rhombohedral As2SSe2 in R-3m by rVV10 → Voigt–Reuss–Hill shear modulus 26.46 GPa, aggregate Young's modulus Y (VRH) 65.74 GPa, elastic stiffness coefficient c11 113.7 GPa, elastic stiffness coefficient c12 26.17 GPa, elastic stiffness coefficient c13 23.19 GPa
trigonal ordered ZnS0.25Se0.75 in P3m1, under biaxial strain of -1% in the (0001) plane by GGA-PBEsol (remark: without LO-TO splitting) → highest optical phonon frequency at Γ 317 cm⁻¹
orthorhombic Nb5Zn in Cmmm by SCAN → computed Eg 0.00 eV
orthorhombic Ta5Mo in Cmmm by HSE06 hybrid DFT → ΔHf -0.06 eV atom⁻¹
Ti2Ni2Cu2InAl in P-4m2 by GGA-PBEsol → ΔHf -0.40 eV atom⁻¹
alpha-germanium telluride in R3m, under biaxial strain of -1.6% in the (10-10) plane by mBEEF → V/N 25.9 A^3/atom [observed: unstrained GeTe (Fm-3m): volume = 26.81 Å³/atom (diffraction)]
KYTe2 in R-3m by PET-OMAD-S (machine-learned potential) → V/N 34.2 A^3/atom
Ru2Rh4In5Ga in I4mm by HISS → computed Eg 0.00 eV
monoclinic ordered Cs0.25Rb0.25K0.5Br in P2/m by r2SCAN meta-GGA → CBM effective mass 0.39 m0
cubic TiPtCuIn in F-43m, in the TiNiCuIn lattice by HSE06 hybrid DFT → computed Eg 0.00 eV
Ba2Mg in I4/mmm by GGA-PBEsol → lowest zone-center optical phonon frequency (negative if imaginary) 61.38 cm⁻¹, ρab (phonon-limited, 300 K) 44.64 uOhm cm, 300 K lattice-scattering resistivity along c 84.57 uOhm cm, electron-phonon coupling strength λ 0.441, mean free path of electrons at 300 K 4.007 nm
cubic TiNbVW in F-43m, at 6 GPa by HSE06 hybrid DFT → lowest zone-center optical phonon frequency (negative if imaginary) 157.1 cm⁻¹
monoclinic ordered Al0.75Ga0.25As0.5Sb0.5 in C2 by HSE06 hybrid DFT → V/N 25.9 A^3/atom
monoclinic Ag2HgSiOTe3 in Cm by HSEsol+SOC → computed Eg 1.00 eV
rhombohedral ordered Ga0.5Al0.5P0.5As0.5 in R3m by GGA-PBEsol → bulk modulus K 77 GPa
tetragonal ZrPd2Zn in I4/mmm by GGA-PBEsol → V/N 15.7 A^3/atom
C40 chromium disilicide by GGA-PBEsol → ΔHf -0.47 eV atom⁻¹ [observed: formation enthalpy = -100.5 kJ/mol (hexagonal, 298 K)]
rhombohedral TlPbTeCl in R3m by PET-OMAD-S (machine-learned potential) → V/N 33.0 A^3/atom
trigonal Zr3C2 in P-3m1, under biaxial strain of -0.75% in the (11-20) plane by PET-MAD-S 1.6 (machine-learned potential) (remark: without LO-TO splitting) → highest optical phonon frequency at Γ 573 cm⁻¹
monoclinic ordered Mg0.25Zn0.75Te in Pm by HSE06 hybrid DFT → ΔHf -0.71 eV atom⁻¹
tetragonal BeMgCd2Te4 in P-42m, under biaxial strain of -1.6% in the (001) plane by r2SCAN meta-GGA → V/N 31.0 A^3/atom
Ti2CGe MAX phase in P63/mmc, +1.5% biaxial strain in the (10-10) plane, other dimensions held by MACE-MPA-0 (machine-learned potential) → energy difference ΔE with respect to the unstrained lattice 6.268 meV per atom, average in-plane stress (σxx + σyy)/2 (tensile > 0) 4.905 GPa
K2LiIrBr6 in P-3m1 by rev-vdW-DF2 → ΔHf -1.36 eV atom⁻¹
tetragonal CaLa2Cd3 in P4/mmm by SevenNet-0 (machine-learned potential) → bulk modulus K 37 GPa